Computed values

Task: estimate the SevenNet-l3i5 (machine-learned potential) result for MoIrNiZn intermetallic (#119).
Answer: mean atomic volume 14 A^3/atom

Task: estimate the DFT (LDA) result for Na2CdPbO4 (sodium cadmium lead oxide) (#121).
Answer: calculated minimum vertical band gap 0.839 eV

Task: estimate the r2SCAN+D3(BJ)-ATM result for MgZrIrAl intermetallic (#216).
Answer: mean atomic volume 16 A^3/atom

Q: What does DFT (r2SCAN) give for Cd3MgS2Se2 (#42)?
A: The a is 8.412 angstrom, the unit-cell parameter b is 8.431 angstrom, the cell length c is 11.89 angstrom, the ρ is 4.596 g cm⁻³, the mean distance to the closest neighbouring atom is 2.524 angstrom and the average distance between Se and its 4 nearest neighbours is 2.621 angstrom.

Q: What does DFT (r2SCAN) give for KSe4S4 (I-4)?
A: The ΔEf is -0.1 eV atom⁻¹.

Q: What does MACE-MPA-0+D3(BJ) (machine-learned potential) give for ordered GaP0.5As0.5 (#156) (+2.25% shear strain between [11-20] and [1-100])?
A: The lowest zone-centre optic mode frequency (negative when imaginary) is 40.31 cm⁻¹.

Q: What does AM05 give for NiCuIn intermetallic (#38)?
A: The density of states within about 0.2 eV of the Fermi energy is 0.435 states/eV per atom.

Q: What does DFT (LDA) give for CInOY (#186)?
A: The orientationally averaged effective hole mass (harmonic average) is 0.506 mₑ.

Q: What does optPBE-vdW give for niobium dioxide (#160)?
A: The mean atomic volume is 13 A^3/atom.
In the lab, NbO2 (I41/a) shows a volume of 11.72 Å³/atom (diffraction).

Q: What does PBEsol+DMFT give for C4Si3Ti (#156)?
A: The maximum dynamically screened moment of a d shell in the paramagnetic state is 0.000 μ_B and the largest instantaneous d-shell magnetic moment is 1.469 μ_B.

Q: What does SevenNet-0 (machine-learned potential) give for Ni2Sn (Fd-3m)?
A: The mean atomic volume is 14 A^3/atom.

Q: What does DFT-PBEsol give for AgCuAl4 (P4/mmm)?
A: The ΔEf is -0.1 eV atom⁻¹.

Task: estimate the vdW-DF2 result for ZrTiPt intermetallic (#74).
Answer: density of states within about 0.2 eV of the Fermi energy 1.081 states/eV per atom

Task: estimate the DFT-PBEsol result for Li3P2SbSr3 (#189).
Answer: bulk modulus B 43 GPa

Q: What does DFT (r2SCAN) give for Pd5Pt intermetallic (#65) (remark: without LO-TO splitting)?
A: The ω_max(Γ) is 216 cm⁻¹.

Task: estimate the DFT-PBEsol result for AsO2Y2 (#139).
Answer: mean atomic volume 18 A^3/atom